Calculated properties

When a neutral vacancy on the zirconium sublattice (site 2 of 2) in HfZr₆In (#187) (pure-element reservoirs, 24-atom supercell) is calculated with r²SCAN, the energy of formation is 2.5 eV.
When an atomically thin sheet of Co₃NiO₈ (#166) (1-layer) is calculated with HSE, the net magnetic moment μ is 0.2 μB per atom.
Experiment gives CaMoO4 (I41/a) a band gap of 3.87 eV (powder, optical band gap). When CaMoO₄ (#141) is calculated with HSE, the calculated largest spacing between adjacent energy levels near the Fermi level is 5.282 eV and the calculated energy of the lowest unoccupied state relative to the highest occupied state is 5.282 eV.
When the (112̄0) surface plane of VWTaC₃ (#156) (d_slab = 6.1 Å) is calculated with HISS+SOC, the density of electronic states g(E) within roughly 0.2 eV on either side of the Fermi level is 0.238 states/eV per atom.
We ran HISS on Cl substituting for O (site 1 of 2) in paramontroseite VO2 (Pnma) (1 in 16) and found that its net spin magnetic moment per cell is 9 Bohr magnetons and its maximum site-projected spin moment is 1.590 Bohr magnetons.
When a neutral Re-on-Zr antisite in a sheet of ZrReS4 (36-atom cell) is calculated with mBEEF, the work function φ is 5.9 eV.
We ran GGA-PBEsol on ordered Hf₀.₅Ti₀.₅S₂ (#4) (remark: without LO-TO splitting) and found that its highest Γ-point phonon frequency is 405 cm⁻¹.
We ran r²SCAN on Cd substituting for In in In2SnTe (I-42d) (1 in 16) and found that its energy of substitution is 0.5 eV.